cubic BaF2 in Fm-3m
functional: r2SCAN-L
calculated band gap: 6.9 eV
measured: band gap 10.5 eV

Na2Ta4O11 in R-3c
functional: RPBE
calculated band gap: 3.5 eV
measured: band gap 4.1 eV (powder, UV-vis diffuse reflectance)

zero-dimensional perovskite Cs₄PbBr₆ in R-3c, No. 167, at the r2SCAN+rVV10 geometry
functional: G0W0 from r2SCAN, plus r2SCAN's shift by spin-orbit coupling
calculated band gap: 5.4 eV
measured: optical gap 3.9 eV (Pb2+ A-band transition energy)

defect chalcopyrite CdGa₂S₄
functional: OFR2
calculated band gap: 2.4 eV
measured: band gap 3.44 eV (298 K, direct; nature of gap disputed, absorption)

CsCl-type TlI in Pm-3m, No. 221
functional: RPBE
calculated band gap: 2.2 eV
measured: TlI (Cmcm): band gap 2.79 eV

AsI₃ in R-3, No. 148, at the r2SCAN+rVV10 geometry
functional: B3LYP
remark: it relaxed far from the starting structure
calculated band gap: 3.2 eV
measured: band gap 2.54 eV (single crystal, linear extrapolation to 0 K)

yellow-phase CsSnI₃, at the r2SCAN+rVV10 geometry
functional: HSE06 with spin-orbit coupling
calculated band gap: 2.5 eV

BaCu2GeS4 in P3121
functional: PBE0
calculated band gap: 3.2 eV
measured: band gap 2.47 eV (powder)

Ga2SnGeS6 in Fdd2
functional: HSEsol
calculated band gap: 2.0 eV

Ag₂Nb(S₂)(P₂S₆) in Pnma, No. 62, geometry: r2SCAN
functional: r2SCANh
calculated band gap: 2.6 eV

CaAlSiN₃ in Cc, No. 9, geometry: r2SCAN
functional: B3LYP
calculated band gap: 5.1 eV
measured: CaAlSiN3 (orthorhombic, Cmc21): band gap 4.91 eV

CoTiO₃ in R-3, No. 148
functional: r2SCAN+rVV10
calculated band gap: 1.3 eV
measured: band gap 2.88 eV (powder, diffuse reflectance)

pyrite-type OsS₂, geometry: r2SCAN
functional: HSE06 with spin-orbit coupling
calculated band gap: 0.7 eV
measured: optical gap 2.0 eV (298 K)

K3Ta2AsS11 in Cc, on the r2SCAN structure
functional: r2SCANh
calculated band gap: 2.7 eV
measured: optical gap 2.21 eV (powder, electronic absorption spectroscopy)

green phase BaSm₂CuO₅
functional: HSEsol
remark: 4f levels left out
calculated band gap: 3.6 eV

ZrSe₃ in P2₁/m, No. 11
functional: HSE06
calculated band gap: 1.3 eV
measured: optical gap 1.25 eV (ZrSe3 type)

PrAs in Fm-3m, on the r2SCAN+rVV10 structure
functional: mTASK
remark: 4f levels left out
calculated band gap: 0.0 eV

rutile MnF₂ in P4₂/mnm, No. 136
functional: HSE06+D3
remark: D3 may have made this false
calculated band gap: 4.8 eV
measured: band gap 9.0 eV (rutile)

Cs₂W₃O₉(TeO₃) in P6₃, No. 173
functional: MS2
calculated band gap: 3.0 eV

K₂B₄O₇ in P-1, No. 2
functional: r2SCAN+D4
calculated band gap: 5.6 eV

CsIO₃ in R3m, No. 160, geometry: r2SCAN
functional: HISS
calculated band gap: 4.9 eV
measured: band gap 4.2 eV (powder)

monoclinic Cu2GeS3 in Cc, on the r2SCAN structure
functional: HISS
calculated band gap: 1.7 eV
measured: band gap 1.59 eV (exciton photoluminescence)

zircon-type CeVO₄
functional: r²SCAN
calculated band gap: 0.0 eV
measured: band gap 1.8 eV (powder, diffuse reflectance)

Ti₃O₅(OH)₂ in C2/m, No. 12
functional: r2SCANh
calculated band gap: 4.5 eV
measured: Ti3O5(OH)2 (layered trititanate, C2/m): band gap 3.65 eV (nanostructure, UV-vis diffuse reflectance)